Computed values

According to r²SCAN, neutral antisite Li on the Th sublattice in Li2ThTl2S4 in No. 12 (36-atom cell) has a mean radial shift ⟨Δr⟩ of the defect's first neighbours (negative if inward) of 0.003 Å and a max. displacement of host atoms of 0.993 Å.
At the PET-OMAD-S+D3(BJ) (machine-learned potential) level, a 2D sheet of Mo3S2Se3Te in No. 8 (1 layer) shows a ΔE_f of -0.57 eV atom⁻¹.
According to GGA-PBEsol, Bi substituting for Nb in GdNbO4 in C2/c (1 in 4) has a theoretical maximum bandgap in the neighbourhood of the Fermi energy of 1.875 eV and a theoretical E_LUMO − E_HOMO of 1.875 eV. In experiments on undoped GdNbO4 (monoclinic fergusonite, C2/c), the band gap is 4.93 eV (powder, UV-vis diffuse reflectance).
At the HSE level, Ta3W5(110) in No. 123 (11.3 Å film) (remark: doubtful: it includes the strain energy of another functional's geometry) shows a surface energy γ of 3.40 J m⁻².
According to HSE12, AsTe2 in No. 4 (remark: doubtful) has a theoretical maximum bandgap in the neighbourhood of the Fermi energy of 0.434 eV and a theoretical E_LUMO − E_HOMO of 0.434 eV.
At the AM05 level, neutral Cu in an interstitial position in CdHgZn2Te4 in No. 38 (32-atom cell, from the pure elements) (remark: doubtful: it includes the strain energy of another functional's geometry) shows an energy of formation of 2.11 eV.
According to r²SCAN+SOC, KNaCu2Te2 in No. 164 (remark: doubtful: it includes the strain energy of another functional's geometry) has a ΔE_f of -0.65 eV atom⁻¹.
According to PET-MAD-S 1.6 (machine-learned potential), BeHg4Te5 in No. 8 has a ΔE_f of -0.25 eV atom⁻¹.